First-principles data

At the HSE06 hybrid DFT level, neutral V_In (site 1 of 2) in ordered In₀.₅Al₀.₅N (space group Pmn2₁) (32-atom cell) shows a theoretical width of the largest electronic gap close to E_F of 0.970 eV, a theoretical energy gap between occupied and unoccupied states of 0.970 eV, a net spin magnetisation per cell of 3 μB and a highest spin magnetic moment among all atomic sites of 0.561 μB. Experimentally, In0.5Al0.5N (alloy, wurtzite, P63mc) has an optical gap of 2.56 eV (film, sputtered on sapphire, degenerate n-type 10^20-10^21 cm-3, Burstein-Moss shifted).
According to DD-r²SCANH, Mg₂Cd₃HgS₆ (space group Cm) has a theoretical width of the largest electronic gap close to E_F of 2.936 eV and a theoretical energy gap between occupied and unoccupied states of 2.936 eV.
According to evGW@r²SCAN, Se_S (next to 6 Ca) in Ca₂MgS₃ (space group P3̄m1) (1 in 12) has a theoretical width of the largest electronic gap close to E_F of 4.849 eV and a theoretical energy gap between occupied and unoccupied states of 4.849 eV.
According to HSE06 hybrid DFT, RuAl2 (space group I4/mmm) has a theoretical width of the largest electronic gap close to E_F of 0.465 eV and a theoretical energy gap between occupied and unoccupied states of 0.465 eV. Experimentally, RuAl2 (Fddd) has a band gap of 0.3 eV (polycrystal, 95% dense, Arrhenius fit of resistivity above 500 K).
According to HSE06+D3(BJ), neutral V_F in ZrP₂O₆F₂ (space group P3̄) (33-atom cell) has a theoretical width of the largest electronic gap close to E_F of 3.288 eV, a theoretical energy gap between occupied and unoccupied states of 3.288 eV and a highest spin magnetic moment among all atomic sites of 0.290 μB.
According to HSE06 hybrid DFT, ordered In₀.₂₅Ga₀.₅Al₀.₂₅As (space group Pmm2) has a theoretical width of the largest electronic gap close to E_F of 1.319 eV and a theoretical energy gap between occupied and unoccupied states of 1.319 eV.
According to DSH, WO3 (space group P-421m) has a theoretical width of the largest electronic gap close to E_F of 3.284 eV and a theoretical energy gap between occupied and unoccupied states of 3.284 eV. Experiment gives WO3 (P21/c) a band gap of 2.7 eV (n-type).
At the HSE06 hybrid DFT level, a neutral Sn vacancy (site 1 of 3) in Sn3Ge5SeTe7 (space group P1) (32-atom cell) shows a theoretical width of the largest electronic gap close to E_F of 0.365 eV and a theoretical energy gap between occupied and unoccupied states of 0.000 eV.
At the TM level, a neutral Zn vacancy (site 1 of 2) in BeZnTe2 (space group Cm) (32-atom cell) shows a theoretical width of the largest electronic gap close to E_F of 2.021 eV and a theoretical energy gap between occupied and unoccupied states of 0.000 eV.
According to RS-DDH, Na₂MoO₄ (space group Fddd) has a theoretical width of the largest electronic gap close to E_F of 7.748 eV and a theoretical energy gap between occupied and unoccupied states of 7.748 eV. In experiments on Na2MoO4 (Fd-3m), the optical gap is 4.57 eV (absorption edge from [F(R)hv]^2 plot, UV-Vis diffuse reflectance).
At the HSE06 hybrid DFT level, Na substituting for Ba in Ba2OsInO6 (space group Fm-3m) (1 in 6) (remark: not the ground state) shows a theoretical width of the largest electronic gap close to E_F of 1.541 eV, a theoretical energy gap between occupied and unoccupied states of 0.000 eV, a net spin magnetisation per cell of 8 μB and a highest spin magnetic moment among all atomic sites of 1.600 μB.
According to evGW0@r²SCAN, ordered Cs₁.₅K₀.₅S (space group P4̄m2) has a theoretical width of the largest electronic gap close to E_F of 3.358 eV and a theoretical energy gap between occupied and unoccupied states of 3.358 eV.